According to PBEsol, LaPd3B (#221) has an enthalpy of formation of -0.55 eV per atom.
At the PET-OMat-S (machine-learned potential) level, CuAl3As2Te2 (#115) shows a Hill shear modulus of 30.84 GPa, a modulus of elasticity (Hill average) of 78.66 GPa, an elastic constant C11 of 105.2 GPa, an elastic constant C12 of 26.57 GPa, an elastic constant C13 of 43.98 GPa and an elastic constant C33 of 86.39 GPa.
At the r2SCAN level, Cd5Mg2Te7 (#160) (-0.8% uniaxial strain parallel to [0001]) shows a direction-averaged hole mass m_h (harmonic mean) of 0.295 mₑ, a strain energy per atom of 0.393 meV per atom and a σ (uniaxial, tension positive) of -0.398 GPa.
At the LDA level, CaRhAs (#198) (at 2 GPa) shows a volume of 20.1 Å³/atom.
According to optB86b-vdW, fergusonite LuNbO4 (C2/c) (+4.5% biaxial strain in the (001) plane) has a strain energy per atom of 16.55 meV per atom and an average in-plane stress (tensile positive) of 2.125 GPa.
At the MACE-MPA-0 (machine-learned potential) level, Ni3Co2 (C2/c) shows a bulk modulus of 212 GPa.
At the HSE06 level, scheelite-type BaMoO4 (I41/a) (-1.5% biaxial strain in the (001) plane) shows a calculated electronic band gap of 5.75 eV. Experiment gives unstrained BaMoO4 (scheelite, I41/a) an optical gap of 4.3 eV (powder, solid-state synthesis at 900 C, crystallite size 154 nm, UV-Vis absorption).
According to mBEEF, MgAu2Ga (#225) (under biaxial strain of +2.4% in the (001) plane, other dimensions fixed) (remark: doubtful) has a strain energy per atom of 13.79 meV per atom.
At the PET-MAD-S 1.6+D3(BJ) (machine-learned potential) level, BeZn3S2Se2 (#160) shows a Hill shear modulus of 36.72 GPa, a modulus of elasticity (Hill average) of 94.43 GPa, an elastic constant C11 of 128.1 GPa, an elastic constant C12 of 47.03 GPa, an elastic constant C13 of 41.19 GPa and an elastic constant C33 of 146.5 GPa.
At the r2SCAN level, In2AlBN4 (#187) shows a DOS within ~0.2 eV of E_F of 0.024 states/eV per atom.
At the LDA level, TiBi2 (#62) shows a DOS within ~0.4 eV of E_F of 0.675 states/eV per atom.
At the r²SCAN+rVV10 level, Ta2ReS4Se2 (#156) shows a DOS within ~0.2 eV of E_F of 0.563 states/eV per atom, a spin polarisation in the vicinity of the Fermi level of -49.19 % and a largest atomic spin magnetic moment of 0.635 μ_B.
At the rev-vdW-DF2 level, tetragonal BiOBr (#129) ((001) in-plane biaxial strain of -3%) shows a volume of 20.9 Å³/atom. Measurements on unstrained BiOBr (P4/nmm) find a volume of 20.64 Å³/atom (diffraction).
At the LDA level, NaSrLaBr6 (#143) (remark: doubtful: it includes the strain energy of another functional's geometry) shows an enthalpy of formation of -2.28 eV per atom.
At the TPSS level, HfZr4MoSi4 (#83) shows a DOS within ~0.2 eV of E_F of 0.490 states/eV per atom.
According to r²SCAN+rVV10, Hf2Co7 (#12) (remark: doubtful: it includes the strain energy of another functional's geometry) has an enthalpy of formation of -0.20 eV per atom.
According to PBEsol, ZrMoN2 (#166) has a volume of 10.7 Å³/atom.
According to r2SCAN, Ti4CoCu3 (#107) ((001) in-plane biaxial strain of +0.8%) has an ε_zz (z normal to the (001) plane) of -1.035 %.
At the PET-OMat-S+D3(BJ) (machine-learned potential) level, C8H7BrO2 (P-1) (at 8 GPa) shows a lowest q = 0 optical phonon frequency ν_opt (minus sign if imaginary) of 78.45 1/cm.
At the HSE06+D3(BJ) level, TaPtSe4 (#164) (remark: doubtful: it includes the strain energy of another functional's geometry) shows an enthalpy of formation of -0.62 eV per atom.
At the r2SCAN level, ZnInPS (R3m) shows an enthalpy of formation of -0.63 eV per atom.
At the vdW-DF-cx level, Ca3LaSe4 (#65) (-2.25% uniaxial strain parallel to [010]) shows a DOS within ~0.2 eV of E_F of 0.276 states/eV per atom.
According to PBEsol, Sc3TiSn2N2 (#156) ((0001) in-plane biaxial strain of +0.8%) has a DOS within ~0.2 eV of E_F of 0.395 states/eV per atom, a strain energy per atom of 1.808 meV per atom and an average in-plane stress (tensile positive) of 2.235 GPa.
According to r2SCAN, Mg3La3Pt2Zn (#189) has a density of 7.311 g cm⁻³, an average nearest-neighbor distance ⟨d_NN⟩ of 2.946 Å, a unit cell dimension a of 7.636 Å, a lattice constant c of 4.251 Å and a mean distance d_avg of the 6 nearest atoms from the Zn site of 2.805 Å.